Computed values

[optB88-vdW] face-centered cubic ruthenium: density of states within about 0.2 eV of the Fermi level = 1.117 states/eV per atom, mean Fermi velocity = 6.838 10⁵ m/s, shear modulus (Hill average) = 183.9 GPa, Young's modulus (Hill average) = 460.3 GPa, elastic constant C11 = 474.5 GPa, elastic constant C12 = 226.2 GPa [expt.: Ru (P63/mmc): shear modulus = 172.7 GPa, Young's modulus = 414 GPa (static)]
[rev-vdW-DF2] AuN2 (Fmmm): density of states within about 0.2 eV of the Fermi level = 0.662 states/eV per atom, mean Fermi velocity = 3.782 10⁵ m/s
[PBEsol] In2TeSe (P4/mmm, #123), at 6 GPa (remark: doubtful: the k-mesh, or the interpolation on it, may be too coarse): density of states within about 0.2 eV of the Fermi level = 0.476 states/eV per atom, mean Fermi velocity = 7.458 10⁵ m/s
[revTPSS] VZrCN (P4/mmm) (remark: doubtful): density of states within about 0.2 eV of the Fermi level = 0.603 states/eV per atom, mean Fermi velocity = 4.453 10⁵ m/s
[TPSS] AlBNAs (Pmm2, #25), at 12 GPa: density of states within about 0.2 eV of the Fermi level = 0.178 states/eV per atom, mean Fermi velocity = 8.707 10⁵ m/s
[PBE] Nb2Cr2CN (P4mm, #99): density of states within about 0.2 eV of the Fermi level = 0.428 states/eV per atom
[PBEsol] Ti2CSn MAX phase (P6_3/mmc, #194), +1.6% biaxial strain in the (0001) plane, other dimensions held: density of states within about 0.2 eV of the Fermi level = 0.467 states/eV per atom, energy relative to the unstrained cell = 8.411 meV/atom, mean in-plane stress, positive in tension = 5.522 GPa
[LDA] Ni3Ag3Sn2 (Pm, #6), +3% biaxial strain in the (001) plane, other dimensions held: density of states within about 0.2 eV of the Fermi level = 0.547 states/eV per atom, energy relative to the unstrained cell = 26.88 meV/atom, mean in-plane stress, positive in tension = 8.688 GPa
[optB86b-vdW] gold (Au) (Fm-3m, #225): density of states within about 0.2 eV of the Fermi level = 0.287 states/eV per atom, mean Fermi velocity = 13.38 10⁵ m/s, shear modulus (Hill average) = 21.84 GPa, Young's modulus (Hill average) = 62.66 GPa, elastic constant C11 = 175.4 GPa, elastic constant C12 = 151.4 GPa [expt.: shear modulus = 27.6 GPa, Young's modulus = 82.7 GPa (wrought), C11 = 192.3 GPa (fcc, 298 K), C12 = 157 GPa (fcc)]
[PBE] CoAgAl (P3m1, #156): density of states within about 0.2 eV of the Fermi level = 0.747 states/eV per atom, mean Fermi velocity = 3.134 10⁵ m/s, spin polarisation near the Fermi level = -47.47 %, largest spin moment on one atom = 1.170 μB
[PBEsol] Ta2TiN3 (P-6, #174): density of states within about 0.2 eV of the Fermi level = 0.240 states/eV per atom
[PBE] Cd6P3As (R-3m, #166) (remark: doubtful): density of states within about 0.2 eV of the Fermi level = 0.128 states/eV per atom
[r2SCAN+D3(BJ)] Sr2N (R-3m): density of states within about 0.2 eV of the Fermi level = 0.307 states/eV per atom, mean Fermi velocity = 4.872 10⁵ m/s
[PBE] SnSi3C2Ge2 (Cm, #8), +2% uniaxial strain along [100]: density of states within about 0.2 eV of the Fermi level = 0.090 states/eV per atom, energy relative to the unstrained cell = 4.446 meV/atom, uniaxial stress, positive in tension = 4.217 GPa
[LAK] α-iron: density of states within about 0.2 eV of the Fermi level = 0.737 states/eV per atom, mean Fermi velocity = 4.912 10⁵ m/s, spin polarisation near the Fermi level = -69.02 %, shear modulus (Hill average) = 66.96 GPa, Young's modulus (Hill average) = 175.7 GPa, elastic constant C11 = 200.2 GPa [expt.: shear modulus = 81.6 GPa (293 K), Young's modulus = 211.4 GPa (bcc), C11 = 226 GPa (α, 298 K)]
[PBE] rock salt scandium nitride, -3% biaxial strain in the (001) plane: density of states within about 0.2 eV of the Fermi level = 0.026 states/eV per atom, energy relative to the unstrained cell = 33.15 meV/atom, mean in-plane stress, positive in tension = -16.20 GPa
[r2SCAN] Ir2GeSi (P2_1, #4), +1.5% biaxial strain in the (001) plane (remark: doubtful): density of states within about 0.2 eV of the Fermi level = 0.113 states/eV per atom
[WC] half-Heusler MgCuSb (F-43m, #216), -0.75% biaxial strain in the (001) plane: density of states within about 0.2 eV of the Fermi level = 0.139 states/eV per atom
[LDA] CuZn3O4 (C2/m): density of states within about 0.2 eV of the Fermi level = 0.172 states/eV per atom, spin polarisation near the Fermi level = 0.38 %, largest spin moment on one atom = 0.492 μB
[LDA] HfCrAlC (P6_3mc, #186), on the lattice of TiCrAlC: density of states within about 0.2 eV of the Fermi level = 0.618 states/eV per atom, largest spin moment on one atom = 0.001 μB
[LDA] CuGe2TiO5 (P3m1, #156), on the lattice of CuGe2SnO5: density of states within about 0.2 eV of the Fermi level = 0.332 states/eV per atom
[SCAN] Ta4VN5 (P-6m2): density of states within about 0.2 eV of the Fermi level = 0.051 states/eV per atom
[PBE] CoCu2Al (R3m, #160) (remark: doubtful): density of states within about 0.2 eV of the Fermi level = 0.648 states/eV per atom
[RPBE] WMo3SeTe7, ultrathin sheet, +1.5% biaxial strain in its plane: density of states within about 0.2 eV of the Fermi level = 0.279 states/eV per atom